crystal; symmetry; case; lab value; method; remark; theoretical bandgap energy [eV]
InGaN2; P-4m2; +1% uniaxial strain along [100]; In0.5Ga0.5N (alloy, wurtzite, P63mc): band gap = 1.75 eV (film, 295 K, optical absorption); HSE06@PBE; -; 1.11
K₂SeBr₆ (potassium hexabromoselenate(IV)); #225; -; -; GLLB-SC; -; 2.98
Bi₈Te₉; #166; (0001) biaxial strain, ε = +1%; -; rVV10; -; 0.00
rock salt strontium monotelluride; -; -; smallest direct gap = 3.6 eV (optical spectroscopy); PBE+D3; -; 1.63
InB2N3; Fmm2; -; -; LDA; -; 1.94
Mo₃CrN₄; #10; (001) biaxial strain, ε = +3%; -; PBEsol; doubtful; 0.00
baddeleyite-type TaNO; -; (001) biaxial strain, ε = -4.5%; unstrained TaNO (P21/c): band gap = 2.4 eV; HSE06@PBE; -; 2.62
chalcopyrite CuInSe2; I-42d; -; band gap = 1.01 eV (chalcopyrite, 300 K); HSE06; doubtful: the step to a band edge, which was taken from another method's bands, may not hold here; 0.77
Zr₂TaCo₂Si₃; #36; (001) biaxial strain, ε = +1.6%; -; r2SCAN; -; 0.00
Janus SnSSe; #156; -; SnSSe (alloy, P-3m1): band gap = 1.59 eV (nanostructure, diffuse reflectance); GW (G₀W₀@PBE); -; 1.30
AlPS₄ (aluminium thiophosphate); #112; (001) biaxial strain, ε = +1%; -; rev-vdW-DF2; -; 2.31
alpha-PtO2; P-3m1; +2.4% biaxial strain in the (0001) plane; PtO2 (P-3m1): band gap = 1.8 eV (nanostructure, quoted from Jin et al.); GW (G₀W₀@PBE); -; 2.21